Simulation summary

We ran r2SCAN meta-GGA on the potassium iridium telluride KIrTe2 (R-3m) and found that its computed energy gap is 1.1 eV.
As measured, InGa3N4 (alloy, P63mc) has a band gap of 2.55 eV (film, 105 nm, 295 K, optical transmission). When the indium gallium nitride InGa3N4 (Pmm2) is calculated with r2SCAN meta-GGA, the computed energy gap is 1.2 eV.
Experimentally, C14H20MnN2O10 (P-1) has a volume of 9.37 Å³/atom (295 K, diffraction). We ran rVV10 on C14H20MnN2O10 (P-1) and found that its cell volume per atom is 9 Å³/atom.
In the lab, NiWO4 (P2/c) at ambient pressure shows a volume of 10.65 Å³/atom (diffraction). We ran DFT (PBEsol) on NiWO4 (P2/c) (at 2 GPa) and found that its cell volume per atom is 10 Å³/atom.
When Rb2SnClBr5 (I4mm) is calculated with PET-OMAD-S (machine-learned potential), the cell volume per atom is 33 Å³/atom.
We ran DFT (PBEsol) on intermetallic LaPtIn4Ga2 (P4/mmm) (biaxially strained by +3% in the (001) plane) and found that its cell volume per atom is 23 Å³/atom.
When CaMgGe (P-62m) is calculated with PET-OMat-S (machine-learned potential) (remark: without LO-TO splitting), the ω_max(Γ) is 264 cm^-1.
When GaNbCN (P-6m2) is calculated with DFT (PBEsol), the density of electronic states g(E) within roughly 0.2 eV on either side of the Fermi level is 0.548 states/eV per atom.
When the lutetium nickel selenide LuNi6Se8 (Fm-3m) is calculated with PET-OMat-S (machine-learned potential), the modulus of rigidity (Hill average) is 15.32 GPa, the isotropic Young's modulus in the Voigt–Reuss–Hill (VRH) scheme is 42.87 GPa, the elastic stiffness coefficient c11 is 91.13 GPa, the elastic stiffness coefficient c12 is 60.14 GPa, the elastic stiffness coefficient c44 is 15.21 GPa and the Poisson's ratio (Hill) is 0.399.
We ran DFT (PBEsol) on Au6InSn2 (C2/m) (+2.25% shear strain between [100] and [010]) and found that its density of electronic states g(E) within roughly 0.2 eV on either side of the Fermi level is 0.355 states/eV per atom, its strain-induced change in total energy is 0.836 meV atom⁻¹ and its shear stress τ is 0.592 GPa.
We ran DFT (PBEsol) on the mercury indium gallium sulfide HgInGa4S8 (P-42m) and found that its enthalpy of formation is -0.5 eV per atom.
When hR24-WB3 (R-3m) is calculated with PET-OMat-S (machine-learned potential), the modulus of rigidity (Hill average) is 226.9 GPa, the isotropic Young's modulus in the Voigt–Reuss–Hill (VRH) scheme is 543.0 GPa, the elastic stiffness coefficient c11 is 626.8 GPa, the elastic stiffness coefficient c12 is 116.8 GPa, the elastic stiffness coefficient c13 is 185.4 GPa and the elastic stiffness coefficient c33 is 465.2 GPa.
When tetragonal Cr2B is calculated with WC, the density of electronic states g(E) within roughly 0.2 eV on either side of the Fermi level is 0.873 states/eV per atom.
We ran r2SCAN meta-GGA on the lead tin sulfide Pb3SnS4 (P4/mmm) (Pm-3m configuration) (remark: doubtful: the cells may differ in a second way, such as a distortion that only some of them made, so their differences needn't come from the stated change) and found that its energy relative to the ordered Pmn21 structure is 10.84 meV atom⁻¹.
When intermetallic CoCuSn (I4mm) (under 8 GPa) is calculated with PBEsol+SOC, the magnetic moment per atom is 0.2 Bohr magnetons per atom.
We ran DFT-LDA on intermetallic CsNa2Bi (Fm-3m) (remark: without LO-TO splitting) and found that its ω_max(Γ) is 132 cm^-1.